Calculated properties

Q: What does PBEsol give for PTaO4 (Cmmm) (+3% uniaxial strain along [010], other dimensions held)?
A: The calculated energy gap is 0.00 eV.

Q: What does PBE give for BaNb3O6 (R3m) (-1% uniaxial strain along [0001])?
A: The calculated energy gap is 0.00 eV.

Q: What does HSE06 give for Cd2HgS3 (I-4m2)?
A: The calculated energy gap is 1.24 eV.

Task: estimate the PBEsol result for CrW2O9 (P-3m1) (on the lattice of W2MoO9).
Answer: calculated energy gap 0.00 eV

Task: estimate the HSE06 result for a freestanding sheet of Hf4S3Te3Se2 (+1% biaxial strain in its plane).
Answer: calculated energy gap 0.39 eV

Q: What does r²SCAN give for Al6GaP7 (Cm) (-2% biaxial strain in the (010) plane)?
A: The calculated energy gap is 1.61 eV.

Task: estimate the r²SCAN result for ordered Ge0.5Si0.5C (P3m1).
Answer: calculated energy gap 2.65 eV

Q: What does PBEsol give for lead hafnium oxide (PbHfO3) (I4/m) (+3% biaxial strain in the (001) plane, other dimensions held)?
A: The calculated energy gap is 2.37 eV.
In experiments on unstrained PbHfO3 (perovskite, Pbam), the band gap is 3.4 eV (optical measurement).

Task: estimate the rVV10 result for Ge3Ga2Te6 (R3m).
Answer: calculated energy gap 0.00 eV

Q: What does GW (G₀W₀@PBEsol) give for MgZnO2 (R3m) (+0.5% biaxial strain in the (0001) plane)?
A: The calculated energy gap is 3.22 eV.
Experimentally, Mg0.5Zn0.5O (alloy) has a band gap of 4.5 eV (film, metastable solid solution).

Task: estimate the HSE06@PBE result for BiSbSeTe2 (Pm) (+4.5% shear strain between [010] and [100]) (remark: doubtful: the gap is so narrow that the bands may be crossed or inverted).
Answer: calculated energy gap 0.02 eV

Q: What does BLYP give for ordered Mg0.2Zn0.8S (R3m)?
A: The calculated energy gap is 1.99 eV.

Q: What does PBE give for ordered AlAs0.25Sb0.75 (R3m)?
A: The calculated energy gap is 0.38 eV.

Task: estimate the PBEsol result for Cs2ClBr (P4/mmm) (+3% biaxial strain in the (001) plane).
Answer: calculated energy gap 4.39 eV

Q: What does HSE06@PBE give for ditantalum pentoxide (Ta2O5) (Pbam)?
A: The calculated energy gap is 4.83 eV.
In the lab, Ta2O5 (phase not stated) shows a band gap of 4.2 eV (300 K).

Task: estimate the PBEsol result for a sheet of InSbTe3 (+1% biaxial strain in its plane).
Answer: calculated energy gap 0.31 eV

Task: estimate the HSE06@PBE result for Ta2Nb4O15 (Cm).
Answer: calculated energy gap 4.67 eV

Q: What does AM05 give for AlGaInAs3 (P3m1) (-4.5% biaxial strain in the (0001) plane, other dimensions held)?
A: The calculated energy gap is 0.15 eV.

Task: estimate the PBE result for SnIn4 (C2/m).
Answer: calculated energy gap 0.00 eV

Task: estimate the LDA result for a sheet of WMoO6 (+1.5% biaxial strain in its plane).
Answer: calculated energy gap 1.05 eV

Q: What does B3LYP give for γ-copper monobromide?
A: The calculated energy gap is 2.44 eV.
Measurements on it find a band gap of 3.08 eV.

Task: estimate the GFN1-xTB (tight binding) result for 2H-carborundum (P6_3mc) (+1% biaxial strain in the (0001) plane, other dimensions held).
Answer: calculated energy gap 2.77 eV
When unstrained SiC (2H, P63mc) is measured, the band gap is 3.2 eV.

Task: estimate the HSE06 result for BiTiI (P3m1) (at 1 GPa).
Answer: calculated energy gap 0.00 eV

Q: What does PBE0@PBE give for Zn5CdSe6 (P3m1)?
A: The calculated energy gap is 2.44 eV.
Measurements on Zn5CdSe6 (alloy, F-43m) find a band gap of 2.43 eV (295 K, free-exciton photoluminescence).